DFT results

compound; space group; system; functional; result; expt.
Sb2SeTe2; R3m; +1% uniaxial strain along [11-20]; r2SCAN+D3(BJ); avg. transverse strain εT -0.337 %; -
ordered W0.5Mo0.5Se2; -; sheet, uniaxially strained by +2.25% along a shortest lattice vector, transverse dimensions unchanged; DFT-PBE; ionization potential 5.26 eV; -
TaHfGe2; P4/mmm; -; DFT-r2SCAN; lowest optical phonon frequency at Γ (imaginary shown as negative) 61.11 cm^-1; -
monoclinic AlNbO4; C2/m; -1.2% uniaxial strain along [100]; MACE-MPA-0 (machine-learned potential); "E_strained − E_unstrained 0.985 meV atom⁻¹; uniaxial stress (tension positive) -2.172 GPa"; -
ZrGe2Si3N8; C2; -; DFT-r2SCAN; average Zr-site bond length (4 nearest neighbors) 2.021 Å; -
AlMn2Nb; Fm-3m; with the lattice vectors of VMn2Al; WC; computed band gap 0.00 eV; -
TaW4; R-3m; -; rev-vdW-DF2; computed band gap 0.00 eV; -
ordered Sc0.4In0.4Al0.2N; R3m; [0001] axis strained uniaxially by -1.5%; DFT-PBEsol; mean atomic volume 11.1 Å³/atom; -
Mg3ZnO4; Cmmm; -; DFT-PBEsol; energy per atom referenced to the P4/mmm structure -0.45 meV atom⁻¹; -
In2GeSiO7; Cm; -; DFT-r2SCAN; ΔHf -2.17 eV per atom; -
yttrium oxytelluride (Y2O2Te); I4/mmm; -; DFT-r2SCAN; conduction-band effective mass 1.68 m₀; -
Pt2Al3; P-3m1; at 16 GPa; DFT-r2SCAN; mean atomic volume 14.7 Å³/atom; -
Sr2InTaO6; P4/mmm; -; SevenNet-0+D3(BJ) (machine-learned potential); ΔHf -2.72 eV per atom; -
NiRuSi2; P21; uniaxially strained by +2% along [010], zero transverse strain; DFT-r2SCAN; "E_strained − E_unstrained 4.631 meV atom⁻¹; uniaxial stress (tension positive) 6.173 GPa"; -
ordered Mg0.25Zn0.75S; P3m1; (0001) biaxial strain, ε = -0.75%; DFT-HSE06; computed minimum vertical band gap 3.603 eV; Mg0.25Zn0.75S (alloy, P63mc): band gap 3.95 eV (film, 300 K, optical transmission)
ordered Hf0.25Zr0.25Ti0.5O2; Pmm2; under an applied pressure of 2.5 GPa; MACE-MPA-0+D3(BJ) (machine-learned potential); mean atomic volume 10.4 Å³/atom; -